crystal, space group, system, theory, remark, result, experimental value
Pb2CrO5, C2/m, -, DFT (r2SCAN), -, atomic volume 16.2 Å³ per atom, volume = 16.09 Å³/atom (diffraction)
CuZr2S4, Fd-3m, -, DFT (r2SCAN), -, ħω_max 47 meV, -
Sc2Te3, P21/m, -, r2SCAN + spin-orbit coupling, "The undoped crystal's own electrons and holes change the coefficient by 10 μV/K or more up to 10¹⁸ per cm³ at 300 K, up to 10¹⁹ at 600 K and up to 10²⁰ at 900 K, and the second set's often at heavier doping and lower temperature too. Those values hang on the gap, and on giving electrons and holes the same relaxation time. r2SCAN usually makes a gap too narrow. HSE06 gives these bands a gap of 0.56 eV", thermoelectric power of the undoped crystal along its least conducting principal axis at 300 K 298 μV K⁻¹; thermoelectric power of the undoped crystal along its least conducting principal axis at 600 K 252 μV K⁻¹; thermoelectric power of the undoped crystal along its least conducting principal axis at 900 K 221 μV K⁻¹, -
Sc5Si3, P63/mcm, at a temperature of 600 K, DFT (r2SCAN), -, percentage ratio of third-order to harmonic forces under classical thermal sampling 20; four-phonon scattering as a percentage of all scattering of heat-carrying phonons 13; off-diagonal contribution to lattice thermal conductivity in percent 12, -
FeGa2(PO4)3, C2, at a temperature of 300 K, r2SCAN+U, -, phonon frequency below which 50% of the heat is carried 44 cm-1; phonon frequency below which 90% of the heat is carried 134 cm-1, -
BaGaPO, P3m1, at a temperature of 600 K, DFT (r2SCAN), -, phonon frequency below which 50% of the heat is carried 49 cm-1; phonon frequency below which 90% of the heat is carried 154 cm-1, -
Sm2O2Se, P-3m1, holes, r2SCAN + spin-orbit coupling, -, "Seebeck coefficient (1e+18 cm⁻³ doping, 600 K) 586 μV K⁻¹; Seebeck coefficient (1e+19 cm⁻³ doping, 600 K) 389 μV K⁻¹; Seebeck coefficient (1e+20 cm⁻³ doping, 600 K) 203 μV K⁻¹; Seebeck coefficient (1e+21 cm⁻³ doping, 600 K) 75 μV K⁻¹", -
SrBiO(AsO4), P-1, -, DFT (r2SCAN), -, static relative permittivity 11.8, -
AuIn5Te8, C2, -, r2SCAN+rVV10 and r2SCAN, -, "maximum thickness-shear electromechanical coupling coefficient k² 1.2 %; largest thin-film piezoelectric coefficient e31,f 0.20 C m⁻²; maximum energy harvesting figure of merit 0.33 GPa", -
Mn2CrGeS6, R3, at a temperature of 600 K, DFT (r2SCAN), -, frequency ω at which the normalized cumulative κL of 100 nm grains reaches 50% 65 cm-1; frequency ω at which the normalized cumulative κL of 100 nm grains reaches 90% 157 cm-1, -
Na8UO6, R-3, at a temperature of 300 K, r2SCAN+rVV10, -, phonon frequency below which 50% of the heat is carried 47 cm-1; phonon frequency below which 90% of the heat is carried 86 cm-1, -
LaIrF7, P21/c, -, DFT (r2SCAN), -, rms vibrational amplitude of F in the a direction at 298 K 0.138 Å; r.m.s. amplitude of vibration of fluorine parallel to the b axis at 298 K 0.142 Å; rms thermal displacement of F atoms parallel to c at 298 K 0.134 Å, -